- Fe1 La1 Mn1 Sn2 (space group I4̄m2, No. 119): PBEsol (remark: not the ground state) V/N 21.4 A^3/atom
- ordered Sc₂Si₀.₅Ge₀.₅S (space group I4̄m2, No. 119): PBEsol bulk elastic modulus 93 GPa
- Co1 Ge1 Mn2 (space group F4̄3m, No. 216), under biaxial strain of -1% in the (001) plane: LDA electronic density of states near the Fermi level (within about 0.2 eV) 0.867 states/eV per atom, average Fermi velocity 1.272 10⁵ m/s, spin polarization near EF 86.53 %, largest atomic spin magnetic moment 2.387 μ_B, E_strained − E_unstrained 1.065 meV/atom, direction-averaged in-plane stress σip (positive for tension) -1.672 GPa
- Ge2 Ni1 Pt1 Si2 (space group R3̄m, No. 166): PBEsol lowest zone-center optical phonon frequency (negative if imaginary) 57.97 cm⁻¹
- Lu3 N3 O4 Si2 (space group I4̄m2, No. 119): PBEsol arithmetic mean of the Voigt and Reuss shear moduli 124.5 GPa, Young's modulus E in the Hill approximation 317.2 GPa, single-crystal elastic constant C11 374.0 GPa, single-crystal elastic constant C12 175.5 GPa, single-crystal elastic constant C13 181.0 GPa
- Cl4 Mo1 O1 Tl1 (space group C2, No. 5), under biaxial strain of +1.5% in the (100) plane: rVV10 lowest zone-center optical phonon frequency (negative if imaginary) 28.51 cm⁻¹
- PtAg5 (space group Cmmm): PET-OMat-S (machine-learned potential) V/N 17.3 A^3/atom
- TaNi3Al2 (space group P4/mmm): SevenNet-0 (machine-learned potential) single-crystal elastic constant C11 133.7 GPa, single-crystal elastic constant C12 137.0 GPa, single-crystal elastic constant C13 146.5 GPa, single-crystal elastic constant C33 190.8 GPa, single-crystal elastic constant C44 50.25 GPa
- BaSr3Ga4Si4 (space group P-6m2): WC electronic density of states near the Fermi level (within about 0.4 eV) 0.400 states/eV per atom
- V2AlC MAX phase (space group P63/mmc), -1% biaxial strain in the (10-10) plane: LDA electronic density of states near the Fermi level (within about 0.2 eV) 0.554 states/eV per atom
- Ge2 In2 O7 (space group C2/m, No. 12), at 12 gigapascals: PBEsol V/N 12.0 A^3/atom [lab value: Ge2 In2 O7 (C2/m) at ambient pressure: volume 12.54 Å³/atom (diffraction)]
- Bi2S2Se (space group R3m): rev-vdW-DF2 (remark: without LO-TO splitting) highest Γ-point phonon frequency 245 cm⁻¹
- Cs1 F5 Ga1 Rb1 (space group Pmmm, No. 47): DD-RSH-CAM calculated lowest direct bandgap 12.53 eV
- ordered InSi₀.₂₅Ge₀.₇₅P (space group Cm, No. 8): PBEsol arithmetic mean of the Voigt and Reuss shear moduli 37.00 GPa, Young's modulus E in the Hill approximation 93.64 GPa, ν (Hill average) 0.265, HV (empirical estimate) 5.587 GPa, speed of sound (longitudinal, polycrystalline) 4.954 km/s
- Ta3Ru (space group Fm-3m): PBEsol V/N 16.3 A^3/atom
- Ca4 F2 O3 (space group C2/m, No. 12): PBEsol (remark: without LO-TO splitting) highest Γ-point phonon frequency 466 cm⁻¹
- Co1 Ga1 Ni2 (space group P4/mmm, No. 123): rVV10 electronic density of states near the Fermi level (within about 0.2 eV) 1.123 states/eV per atom, average Fermi velocity 1.966 10⁵ m/s, spin polarization near EF -73.54 %, largest atomic spin magnetic moment 1.272 μ_B
- S1 Sb1 Sc2 (space group C2/m, No. 12): AM05 electronic density of states near the Fermi level (within about 0.4 eV) 0.471 states/eV per atom
- B1 Ga1 Nb1 Ta1 (space group Cm, No. 8): PBEsol bulk elastic modulus 176 GPa
- SnGeSe4 (space group Cmmm): HSEsol (remark: without LO-TO splitting) highest Γ-point phonon frequency 249 cm⁻¹
- Nb1 Ru1 Ta1 V1 (space group P4mm, No. 99): HSE06 electronic density of states near the Fermi level (within about 0.2 eV) 0.416 states/eV per atom, average Fermi velocity 5.548 10⁵ m/s, arithmetic mean of the Voigt and Reuss shear moduli 89.01 GPa, Young's modulus E in the Hill approximation 236.9 GPa, single-crystal elastic constant C11 374.6 GPa, single-crystal elastic constant C12 186.8 GPa
- Al1 Au1 Cd1 S3 (space group Cm, No. 8): r2SCAN+SOC (remark: doubtful) reciprocal of the direction-averaged inverse hole effective mass 0.397 m0
- Ba1 Ge1 H1 In1 (space group P3m1, No. 156): WC calculated lowest direct bandgap 0.266 eV
- cubic Na3Sb (space group Fm-3m), +2.25% biaxial strain in the (001) plane, other dimensions held: N12-SX calculated bandgap 0.71 eV [lab value: Na3Sb (hexagonal, P63/mmc): band gap 1.1 eV (n-type photocathode)]
- Ag1 Al2 Ru3 Ti2 (space group I4̄m2, No. 119): PBEsol lowest zone-center optical phonon frequency (negative if imaginary) 131.3 cm⁻¹, phonon-limited basal-plane resistivity at 300 K 23.27 μΩ·cm, ρc (phonon-limited, 300 K) 59.07 μΩ·cm, λe-ph 0.229, electronic mean free path ℓ at 300 K 7.119 nm
- Ag1 Cu1 Ir1 (space group P4/nmm, No. 129): HSE06 electronic density of states near the Fermi level (within about 0.2 eV) 0.623 states/eV per atom
- BeSe (space group P42/mnm): PBE0 calculated bandgap 4.47 eV [lab value: BeSe (adamantine, F-43m): band gap 4.3 eV (300 K)]
- CsRbTe2 (space group Pmc21), +1% biaxial strain in the (001) plane: HSE06 lattice constant a 5.041 Å, unit-cell parameter b 6.266 Å, unit-cell parameter c 11.35 Å, volumetric mass density 4.389 g/cm^3, average nearest-neighbor distance ⟨dNN⟩ 3.284 Å, minimum first-shell distance around Rb 3.694 Å
- MnP-type PtSi, applied [010]–[100] shear of +6.75%: PET-MAD-S 1.6 (machine-learned potential) E_strained − E_unstrained 6.916 meV/atom, shear stress 2.171 GPa
- O3 P1 Sc1 (space group R3m, No. 160): r2SCAN lattice constant a 5.654 Å, unit-cell parameter c 7.690 Å, volumetric mass density 2.900 g/cm^3, average nearest-neighbor distance ⟨dNN⟩ 1.720 Å, average distance between P and its 3 nearest neighbours 1.645 Å
- theta-Al₂Cu (space group I4/mcm, No. 140): HSE06 electronic density of states near the Fermi level (within about 0.2 eV) 0.271 states/eV per atom
- Ti2SSeTe2 (space group P3m1): LDA V/N 21.9 A^3/atom